MgMnCo2 (P4/mmm) (-1.5% (001) biaxial strain) was studied in TM, where its volume equals 12.0 Å³/atom.
CuAlSe2 (P42/m) was studied in GGA-PBEsol, where its volume equals 24.7 Å³/atom. Experiment gives CuAlSe2 (I-42d) a volume of 21.54 Å³/atom (diffraction).
Within r²SCAN, Rb2CdF2I2 (I4/mmm) (-0.5% biaxial strain in the (001) plane) is found to have a strain-induced change in total energy of 0.302 meV per atom and a mean biaxial stress (tension positive) of -0.341 GPa.
CsLaTl2I6 (R3) was studied in r²SCAN, where its lowest ω_opt(Γ) (< 0 if imaginary) equals 20.56 cm⁻¹.
ordered IrIn0.2Al0.8 (P4/mmm) was studied in GGA-PBEsol, where its compression modulus equals 231 GPa.
Within r²SCAN, Sc4Nb3Se (Cmmm) is found to have a D(E) averaged from about 0.2 eV below to about 0.2 eV above E_F of 0.946 states/eV per atom.
Within HSE, MnGeN2 (P63/mmc) is found to have a D(E) averaged from about 0.2 eV below to about 0.2 eV above E_F of 0.115 states/eV per atom, a spin polarization ratio near the Fermi energy of 69.28 % and a largest local magnetic moment (spin contribution) of 2.892 μB. Experiment gives MnGeN2 (Pna21) an ordered moment of 3.5 μB (for Mn, 298 K).
Within EV93, CaAg2SiTe4 (I-42m) is found to have an average electron effective mass of 0.29 m0.